Calculated properties

## SiO$_2$ [P6$_4$22, hexagonal], (0001) biaxial strain, ε = +1.5%
PBE results
calculated band gap: 5.48 eV
lab value: unstrained SiO2 (quartz, P3121): band gap = 9.0 eV (approximate)

## Ge$_2$V$_2$Te$_5$ [P$\bar{3}$m1, trigonal]
PBE results
remark: doubtful
density of states within about 0.2 eV of the Fermi level: 0.796 states/eV per atom

## WReS$_3$Te [P2$_1$/m, monoclinic]
r2SCAN+rVV10 results
calculated band gap: 0.00 eV

## S [C2/m, monoclinic]
PBE results
remark: doubtful
lattice constant a: 7.076 Å
lattice constant c: 4.801 Å
mean distance from the S site to its 6 nearest neighbours: 2.790 Å

## Ta6SnGe [Pm-3], +1.5% biaxial strain in the (001) plane
PBE results
volume: 18.5 Å³/atom

## ordered SnS$_{0.25}$Se$_{0.25}$Te$_{0.5}$ [C2/m, monoclinic]
LDA results
density: 6.410 g/cm³
mean distance to the nearest neighbour: 2.949 Å
lattice constant a: 14.04 Å
lattice constant b: 4.268 Å
lattice constant c: 7.387 Å
β of the conventional cell: 100.1 °

## ordered GeS$_{0.5}$Se$_{0.5}$ [P4/mmm, tetragonal], under 2 GPa
PET-MAD-S 1.6 (machine-learned potential) results
volume: 20.5 Å³/atom

## GeSc2SeTe3 [R3m]
rev-vdW-DF2 results
density: 5.036 g/cm³
mean distance to the nearest neighbour: 2.749 Å
lattice constant a: 3.873 Å
lattice constant c: 47.53 Å
mean distance from the Sc site to its 6 nearest neighbours: 3.229 Å

## Ga$_2$SeTe$_2$ [R$\bar{3}$m, rhombohedral]
PBE+D3(BJ) results
volume: 24.3 Å³/atom

## ordered Hf$_{0.5}$Zr$_{0.5}$O$_2$ [R$\bar{3}$m, rhombohedral], under 4 GPa
PBEsol results
calculated smallest direct gap: 3.714 eV

## CdPbO2 [P4mm], at 6 GPa
rev-vdW-DF2 results
hole mass (harmonic mean over directions): 0.387 m_e

## NiAs-type NbS, (0001) biaxial strain, ε = +2%
CHGNet 0.3.0 (machine-learned potential) results
lowest optical phonon at the zone centre (negative if imaginary): -123.0 cm⁻¹

## ordered In$_{0.25}$Al$_{0.75}$N [P3m1, trigonal], at the lattice parameters of InGa$_3$N$_4$
HSE06 results
calculated smallest direct gap: 2.371 eV

## SnZrSe$_3$ [R3m, rhombohedral], at the lattice parameters of SnZrS$_3$
PBEsol results
mean distance to the nearest neighbour: 2.567 Å
mean distance from the Se site to its 3 nearest neighbours: 2.612 Å

## B11 TiCu, (100) biaxial strain, ε = +0.5%
PBEsol results
volume: 13.9 Å³/atom
lab value: unstrained TiCu (P4/nmm): volume = 14.22 Å³/atom (diffraction)

## Bi$_2$FeAlO$_6$ [R3, rhombohedral], (11$\bar{2}$0) biaxial strain, ε = +1.6%
MACE-MPA-0 (machine-learned potential) results
volume: 12.6 Å³/atom

## Mn$_3$V$_2$P$_4$ [P6$_3$/mmc, hexagonal]
PBE results
lattice constant a: 7.535 Å
lattice constant c: 5.164 Å

## rutile GeO$_2$ [P4$_2$/mnm, tetragonal], (001) biaxial strain, ε = +2.4%
GW (G0W0 from PBE) results
calculated band gap: 3.38 eV
lab value: unstrained GeO2 (rutile, P42/mnm): band gap = 4.68 eV

## InGa5As6 [P3m1]
PBE+D3(BJ) results
formation energy: -0.25 eV/atom

## SnSb2Se2Te2 [R-3m]
PET-OMat-S (machine-learned potential) results
shear modulus (Hill average): 16.48 GPa
Young's modulus (Hill average): 44.29 GPa
elastic constant C11: 67.31 GPa
elastic constant C12: 36.39 GPa
elastic constant C13: 37.10 GPa
elastic constant C33: 68.98 GPa

## L10 TiGa
SCAN results
lowest optical phonon at the zone centre (negative if imaginary): 176.8 cm⁻¹

## ordered Sc$_{0.8}$In$_{0.2}$N [R$\bar{3}$m, rhombohedral], (0001) biaxial strain, ε = +3%
r2SCAN results
mean electron effective mass: 0.44 m_e

## Ba2PbSnO6 [Fm-3m]
HSE06 results
calculated smallest direct gap: 0.854 eV

## La$_2$YTaO$_7$ [Cmmm, orthorhombic]
r2SCAN results
formation energy: -3.64 eV/atom

## PdPtTe2Se2 [P2/m]
LDA results
volume: 21.5 Å³/atom

## FeCrSi2 [P21], +3% uniaxial strain along [100]
SevenNet-l3i5 (machine-learned potential) results
volume: 11.7 Å³/atom

## BAs [P6$_3$/mmc, hexagonal], [11$\bar{2}$0] axis strained by +4.5%, remaining dimensions unchanged
vdW-DF results
energy relative to the unstrained cell: 33.21 meV/atom
uniaxial stress, positive in tension: 11.00 GPa

## Ge2MnTe4, sheet
PET-OMat-S (machine-learned potential) results
remark: doubtful: it includes the strain energy of another functional's geometry
formation energy: -0.14 eV/atom

## NaLiNb2O6 [R3]
PBEsol results
formation energy: -2.63 eV/atom

## VN [P6$_3$mc, hexagonal], at the lattice parameters of AlN
PBEsol results
lowest optical phonon at the zone centre (negative if imaginary): 146.2 cm⁻¹

## CaAgNiF6 [P-31c]
PBE+U results
formation energy: -2.62 eV/atom

## ScInAlN$_3$ [I4mm, tetragonal], (001) biaxial strain, ε = +1.5%
PBEsol results
volume: 11.1 Å³/atom